Computed values

formula  space group  system  method  remark  result  lab value
PbSnO3  P4mm  -  DFT (LDA)  -  calculated smallest direct gap 2.622 eV  PbSnO3 (Fd-3m): band gap = 2.8 eV (powder, UV-vis diffuse reflectance)
V$_2$O$_5$  No. 59  +2% uniaxial strain along [100]  PET-OMAD-S (machine-learned potential)  doubtful: it relaxed to a cell whose proportions differ from the given one's by over 8%  volume 13.0 Å³ per atom  unstrained V2O5 (Pmmn): volume = 12.65 Å³/atom (diffraction)
RhMoAl2  P4/mmm  -  PET-OMat-S (machine-learned potential)  -  volume 14.5 Å³ per atom  -
θ-Al$_2$O$_3$  No. 12  at 2.5 GPa  DFT-PBEsol  doubtful  hole mass (harmonic mean over directions) 3.840 m_e  -
VN  No. 194  +1.5% biaxial strain in the (0001) plane  DFT-PBE  -  volume 8.9 Å³ per atom  unstrained VN (Fm-3m): volume = 8.82 Å³/atom (293 K, diffraction)
Mg4H7F  Amm2  -  PET-MAD-S 1.6 (machine-learned potential)  -  formation energy -0.69 eV per atom  -
cubic perovskite SrTiO$_3$  -  on the lattice of BaTiO3  WC  -  calculated smallest direct gap 2.098 eV  unstrained SrTiO3 (cubic perovskite, Pm-3m): smallest direct gap = 3.75 eV (Γ-Γ)
Be$_3$MnAu$_3$Hg  No. 146  +1.5% biaxial strain in the (0001) plane  DFT-PBEsol  -  volume 14.2 Å³ per atom  -